{"compound": "Cd₂Be₂STe₃", "space_group": "P3m1", "method": "r2SCAN", "volume [Å³ per atom]": 26.5}
{"compound": "Be₂CdHgS₄", "space_group": "I4̄", "method": "WC", "remark": "doubtful: it includes the strain energy of another functional's geometry", "formation energy [eV per atom]": -0.75}
{"compound": "Fe₉AlZn₂", "space_group": "P3̄m1", "method": "LDA", "remark": "doubtful: it includes the strain energy of another functional's geometry", "energy of mixing from Fe3Zn and Fe3Al in the Pm-3m structure [meV/atom]": -1.197}
{"compound": "rhombohedral ErOF", "method": "r2SCAN", "magnetic moment [μB per atom]": 1.00}
{"compound": "SnGeSc₂S₅", "space_group": "R3m", "method": "vdW-DF3-opt1", "density of states within about 0.2 eV of the Fermi level [states/eV per atom]": 0.203}
{"compound": "Sc₃InO₆", "space_group": "P3̄m1", "method": "HSE06", "volume [Å³ per atom]": 12.5}
{"compound": "TiF3", "space_group": "Pm-3m", "method": "SevenNet-l3i5 (machine-learned potential)", "remark": "without LO-TO splitting", "highest zone-center phonon [cm⁻¹]": 397}
{"compound": "In₂Se", "space_group": "P3̄m1", "system": "(112̄0) in-plane biaxial strain of -1.5%, no out-of-plane cell relaxation", "method": "PBEsol", "calculated band gap [eV]": 0.00}
{"compound": "SrYAuSTe₂", "space_group": "Cmcm", "method": "PBEsol", "hole mass (harmonic mean over directions) [m_e]": 0.231, "shear modulus (Hill average) [GPa]": 29.06, "Young's modulus (Hill average) [GPa]": 73.55, "Poisson's ratio (Hill average)": 0.265, "longitudinal speed of sound in a polycrystal [km/s]": 3.622}
{"compound": "Ge₂Sn₄SiC", "space_group": "Amm2", "method": "PET-MAD-S 1.6 (machine-learned potential)", "elastic Debye temperature [K]": 251.1}
{"compound": "CaIrSn", "space_group": "P4/nmm", "system": "at 3 GPa", "method": "r2SCAN", "remark": "without LO-TO splitting", "highest zone-center phonon [cm⁻¹]": 223}
{"compound": "Ba4HfSnO8", "space_group": "Cmmm", "method": "r2SCAN", "volume [Å³ per atom]": 16.5}
{"compound": "Cs₂MnF₅", "space_group": "P4/mmm", "method": "HSE06", "formation energy [eV per atom]": -2.90}
{"compound": "Fe₆PbSi", "space_group": "P4/mmm", "method": "PBEsol", "density of states within about 0.2 eV of the Fermi level [states/eV per atom]": 0.795, "spin polarisation near the Fermi level [%]": -31.94, "shear modulus (Hill average) [GPa]": 63.36, "Young's modulus (Hill average) [GPa]": 170.9, "elastic constant C11 [GPa]": 312.6, "elastic constant C12 [GPa]": 103.6}
{"compound": "Ba₂CoSn", "space_group": "R3m", "method": "HSE06", "density of states within about 0.2 eV of the Fermi level [states/eV per atom]": 0.342, "spin polarisation near the Fermi level [%]": -14.47, "largest spin moment on one atom [μB]": 2.026}
{"compound": "MnFe2Ga3", "space_group": "Cmmm", "method": "PBEsol", "remark": "without LO-TO splitting", "highest zone-center phonon [cm⁻¹]": 312}
{"compound": "ScNbFe4", "space_group": "F-43m", "method": "r2SCAN+rVV10", "magnetic moment [μB per atom]": 1.18, "experiment": "Sc0.5Nb0.5Fe2 (alloy, P63/mmc): saturation moment per atom = 0.1433 μB (4 K, magnetometry)"}
{"compound": "Sc₂PdAu", "space_group": "Fm3̄m", "method": "RPA@r2SCAN", "formation energy [eV per atom]": -0.85}
{"compound": "MnFeInGa", "space_group": "Pmmm", "method": "SevenNet-l3i5 (machine-learned potential)", "volume [Å³ per atom]": 15.2}
{"compound": "BaMgZn2Al2", "space_group": "P-3m1", "method": "HSE06", "calculated band gap [eV]": 0.00}
{"compound": "Li₂InGaSe₄", "space_group": "I4̄", "system": "uniaxially strained by +2% along [001]", "method": "r2SCAN", "lowest optical phonon at the zone centre (negative if imaginary) [cm⁻¹]": 69.27, "mean electronic relative permittivity": 5.361, "long-wavelength refractive index (mean over directions)": 2.315, "birefringence (extraordinary less ordinary index)": 0.097}
{"compound": "In₂PSb", "space_group": "I4̄2d", "method": "HSE06", "hole mass (harmonic mean over directions) [m_e]": 0.111}
{"compound": "Er₂BiN₂", "space_group": "I4/mmm", "method": "PBEsol+SOC", "magnetic moment [μB per atom]": 1.07}
{"compound": "BaSiS₃", "space_group": "C2/m", "method": "r2SCANh", "calculated band gap [eV]": 3.90}
{"compound": "V₃CN₂", "space_group": "Amm2", "method": "PBEsol", "formation energy [eV per atom]": -0.82}
{"compound": "MgZn2Se2Te", "space_group": "P3m1", "method": "HSE06", "remark": "doubtful: it includes the strain energy of another functional's geometry", "formation energy [eV per atom]": -0.87}
{"compound": "Ba₂CuO₃", "space_group": "Immm", "method": "HSE06", "remark": "without LO-TO splitting", "highest zone-center phonon [cm⁻¹]": 464}
{"compound": "TiNbRu₂", "space_group": "P4/mmm", "system": "+1.2% [100]/[001] shear strain", "method": "PET-OMAD-S (machine-learned potential)", "remark": "without LO-TO splitting", "highest zone-center phonon [cm⁻¹]": 253}
{"compound": "KCu₂VO₄", "space_group": "I4̄2m", "method": "HSE06", "remark": "without LO-TO splitting", "highest zone-center phonon [cm⁻¹]": 804}
{"compound": "InAl₄AsSb₄", "space_group": "R3m", "system": "lattice parameters set to InGa₄AsSb₄ values", "method": "PBEsol", "remark": "without LO-TO splitting", "highest zone-center phonon [cm⁻¹]": 352}
{"compound": "In₃GaAlP₅", "space_group": "R3m", "method": "vdW-DF3-opt2", "hole mass (harmonic mean over directions) [m_e]": 0.164}
{"compound": "InAl₃P₃As", "space_group": "Pmm2", "system": "(001) in-plane biaxial strain of +1.5%, no out-of-plane cell relaxation", "method": "PBEsol", "static dielectric constant": 11.8}